MgFe3Co3P4 (magnesium iron cobalt phosphide) (P-6m2, no. 187)
functional: r2SCAN
volume: 11.4 Å³/atom

KNaCoFe2O5 (P21, no. 4)
functional: r2SCAN
volume: 13.8 Å³/atom

PrMg2PdPb (I4/mmm)
functional: r2SCAN
volume: 23.4 Å³/atom

Li2VAs2 (lithium vanadium arsenide) (P-3m1, no. 164)
functional: r2SCAN
volume: 16.5 Å³/atom

KNbS2 (potassium niobium sulfide) (R-3m, no. 166)
functional: r2SCAN+rVV10
volume: 19.9 Å³/atom
lab value: KNbS2 (P63/mmc): volume = 19.65 Å³/atom (diffraction)

Cu8B24S13 (P1, no. 1)
functional: r2SCANh
volume: 12.5 Å³/atom

intermetallic GdTa5Os4 (P4/m, no. 83)
functional: r2SCAN
volume: 17.0 Å³/atom

manganese(III) fluoride (MnF3) (C2/c, no. 15)
functional: PBE+U
volume: 13.9 Å³/atom
lab value: volume = 12.55 Å³/atom (diffraction)

Cs3RbTe (cesium rubidium telluride) (Pm-3m, no. 221)
functional: PBE
volume: 86.4 Å³/atom

Ba4Bi2O (barium bismuth oxide) (I4mm, no. 107)
functional: PBE
volume: 38.3 Å³/atom

lithium aluminum disulfide (LiAlS2) (I-42d, no. 122)
functional: PBE
volume: 20.1 Å³/atom

RbZn2(BO3)Cl2 (R32, no. 155)
functional: r2SCAN+rVV10
volume: 21.2 Å³/atom

Cs2AuSn2 (I-4)
functional: r2SCAN
volume: 44.6 Å³/atom

intermetallic Zr4CoAl2 (Cmmm, no. 65)
functional: r2SCAN
volume: 18.9 Å³/atom

BaAlBO4 (F-43m, no. 216)
functional: HSE06
volume: 14.1 Å³/atom

PON (C2)
functional: r2SCAN+rVV10
volume: 15.0 Å³/atom

Ba14Er5NbO24 (barium erbium niobium oxide) (R-3, no. 148)
functional: HSE06
volume: 18.0 Å³/atom

PbCl2-type barium bromide
functional: PBE
volume: 35.5 Å³/atom
lab value: volume = 33.90 Å³/atom (diffraction)

YRu2P2 (yttrium ruthenium phosphide) (I4/mmm, no. 139)
functional: PBE
volume: 15.8 Å³/atom

LiBaAlSb2 (lithium barium aluminum antimonide) (I-4m2, no. 119)
functional: r2SCAN+rVV10
volume: 27.7 Å³/atom

intermetallic VReMn (I4mm, no. 107)
functional: r2SCAN
volume: 13.6 Å³/atom

ZrVSe4 (zirconium vanadium selenide) (P2/m, no. 10)
functional: r2SCAN
volume: 24.1 Å³/atom

MnSnO4 (manganese tin oxide) (I41md, no. 109)
functional: r2SCAN+U
volume: 10.7 Å³/atom

indium(I) chloride (InCl) (R3m, no. 160)
functional: r2SCAN+rVV10
volume: 31.9 Å³/atom
lab value: InCl (P213): volume = 29.56 Å³/atom (diffraction)